When Zr3NbAsTe3 (P-6m2, no. 187) is calculated with r2SCAN, the cell volume per atom is 22.6 Å³/atom.
When PbHgF6 (R-3, no. 148) is calculated with HSE06, the theoretical minimum direct band gap is 3.08 eV.
We ran r2SCAN on K2BeZnAs2 (Pmmn, no. 59) and found that its electronic contribution to the dielectric constant is 6.83.
We ran r2SCAN, for the best-conducting or the mean polarisation on TiSF (Pmmn) and found that its first plasmon energy Ep (best-conducting or mean polarisation) is 2.47 eV.
We ran r2SCAN on β-GaS (P63/mmc) and found that its cell volume per atom is 22.5 Å³/atom. In experiments on it, the volume is 21.57 Å³/atom (diffraction).
When Na2InBr3 (P4/nmm, no. 129) is calculated with HSE06, the theoretical minimum direct band gap is 2.76 eV.
When LiSbO3 (Pnna) is calculated with r2SCAN, the low-frequency dielectric constant is 12.1.
We ran an optimally tuned hybrid with spin-orbit coupling on elpasolite Cs2NaBiF6 and found that its theoretical Eg is 7.39 eV.